{"formula": "Ti2PtPdGa2", "sg": "P-6m2, no. 187", "xc": "SevenNet-l3i5 (machine-learned potential)", "average volume per atom [A^3/atom]": 15.5}
{"formula": "CaPt6B2", "sg": "P6/mmm, no. 191", "case": "at 3 GPa", "xc": "hybrid DFT (HSE06)", "average volume per atom [A^3/atom]": 16.0}
{"formula": "MgVO3", "sg": "Cmcm, no. 63", "case": "+1.6% biaxial strain in the (100) plane", "observed": "unstrained MgVO3 (Cmmm): volume = 13.88 Å³/atom (diffraction)", "xc": "DFT (r2SCAN)", "average volume per atom [A^3/atom]": 14.2}
{"formula": "BaLaZnNbO6", "sg": "P1, no. 1", "xc": "DFT-PBEsol", "average volume per atom [A^3/atom]": 13.0}
{"formula": "ordered GaAs0.2Sb0.8", "sg": "I-4, no. 82", "xc": "DFT-PBEsol", "average volume per atom [A^3/atom]": 27.3}
{"formula": "Ti2Co3NiSiGe3", "sg": "P1, no. 1", "case": "-1% uniaxial strain along [100]", "xc": "DFT-PBEsol", "average volume per atom [A^3/atom]": 13.2}
{"formula": "anatase hafnia", "sg": "I41/amd, no. 141", "observed": "HfO2 (P21/c): volume = 11.53 Å³/atom (diffraction)", "xc": "optB88-vdW", "average volume per atom [A^3/atom]": 13.9}
{"formula": "ordered In2.5Al0.5As0.5P3.5", "sg": "R3m, no. 160", "case": "-1% biaxial strain in the (0001) plane", "xc": "DFT-PBEsol", "average volume per atom [A^3/atom]": 23.8}
{"formula": "Cd4MnPd5", "sg": "P4/mmm, no. 123", "case": "spins alternating (100) planes", "xc": "DFT-PBEsol", "average volume per atom [A^3/atom]": 16.0}
{"formula": "Sn3S2Se", "sg": "C2/c", "xc": "DFT (r2SCAN)", "average volume per atom [A^3/atom]": 25.4}
{"formula": "Mg7S5Se2", "sg": "R-3m", "case": "-2.4% biaxial strain in the (0001) plane", "xc": "DFT-PBEsol", "average volume per atom [A^3/atom]": 17.5}
{"formula": "V3Cr3Ge2", "sg": "R32", "case": "+0.8% biaxial strain in the (0001) plane", "xc": "PET-OMat-S (machine-learned potential)", "average volume per atom [A^3/atom]": 12.8}
{"formula": "PtGe2SeTe2", "sg": "Imm2, no. 44", "xc": "PET-OMat-S (machine-learned potential)", "average volume per atom [A^3/atom]": 26.1}
{"formula": "Na3AuTe2", "sg": "I4132", "case": "+3.6% uniaxial strain along [111]", "xc": "DFT (r2SCAN)", "average volume per atom [A^3/atom]": 30.8}
{"formula": "EuZnIn", "sg": "Imm2, no. 44", "case": "-0.8% biaxial strain in the (001) plane", "xc": "DFT (r2SCAN)", "average volume per atom [A^3/atom]": 24.8}
{"formula": "KLaSb", "sg": "Imm2, no. 44", "case": "at 6 GPa", "xc": "DFT (r2SCAN)", "average volume per atom [A^3/atom]": 31.5}
{"formula": "Föppl-structure lithium peroxide", "case": "+0.75% uniaxial strain along [1-100]", "observed": "unstrained LiO (P63/mmc): volume = 8.37 Å³/atom (diffraction)", "xc": "MACE-MPA-0 (machine-learned potential)", "average volume per atom [A^3/atom]": 8.7}
{"formula": "cubic spinel germanium(IV) nitride", "case": "-2.4% biaxial strain in the (110) plane", "xc": "PET-OMAD-S (machine-learned potential)", "average volume per atom [A^3/atom]": 9.6}
{"formula": "TaNi7", "sg": "C2/m, no. 12", "case": "no spin", "xc": "DFT (r2SCAN)", "average volume per atom [A^3/atom]": 11.2}
{"formula": "Pt5CuAl4", "sg": "P4/mmm, no. 123", "xc": "r2SCAN-L", "average volume per atom [A^3/atom]": 14.4}
{"formula": "ordered Ga0.4Al0.3In0.3P0.4Sb0.6", "sg": "Cm, no. 8", "case": "at 6 GPa", "xc": "hybrid DFT (HSE06)", "average volume per atom [A^3/atom]": 24.8}
{"formula": "Zr4C2PO", "sg": "R-3m, no. 166", "xc": "DFT (r2SCAN)", "average volume per atom [A^3/atom]": 14.2}
{"formula": "Mg6NiGa2", "sg": "P-62m, no. 189", "xc": "SevenNet-l3i5 (machine-learned potential)", "average volume per atom [A^3/atom]": 18.9}
{"formula": "MnFe2Pt", "sg": "I-4m2", "xc": "DFT (LDA)", "remark": "not the ground state; doubtful", "average volume per atom [A^3/atom]": 11.5}
{"formula": "Ag2CdPbS3Te", "sg": "Cm", "xc": "PET-OMat-S (machine-learned potential)", "average volume per atom [A^3/atom]": 28.1}
{"formula": "Ta3V3N10", "sg": "Amm2, no. 38", "xc": "PET-OMAD-S (machine-learned potential)", "average volume per atom [A^3/atom]": 11.6}
{"formula": "cubic potassium hexabromotellurate", "sg": "Fm-3m, no. 225", "case": "-2% uniaxial strain along [001]", "observed": "unstrained K2TeBr6 (Fm-3m): volume = 34.47 Å³/atom (diffraction)", "xc": "DFT-PBEsol", "average volume per atom [A^3/atom]": 33.2}
{"formula": "B5AlN4P2", "sg": "R3, no. 146", "case": "+0.5% biaxial strain in the (0001) plane", "xc": "rSCAN", "average volume per atom [A^3/atom]": 9.0}
{"formula": "Ca2Ir4ZnSi3", "sg": "P-4m2, no. 115", "xc": "AM05", "average volume per atom [A^3/atom]": 16.7}
{"formula": "Bi3Se4", "sg": "R-3m, no. 166", "case": "at 1.5 GPa", "observed": "Bi3Se4 (R-3m) at ambient pressure: volume = 29.67 Å³/atom (diffraction)", "xc": "GFN1-xTB (tight binding)", "remark": "doubtful: it relaxed to a cell whose proportions differ from the given one's by over 8%", "average volume per atom [A^3/atom]": 25.2}
{"formula": "CdLa2MnO6", "sg": "R-3", "xc": "DFT-PBEsol", "average volume per atom [A^3/atom]": 12.7}
{"formula": "hollandite titania", "sg": "I4/m, no. 87", "observed": "TiO2 (P42/mnm): volume = 10.39 Å³/atom (300 K, diffraction)", "xc": "DFT-PBEsol", "average volume per atom [A^3/atom]": 12.7}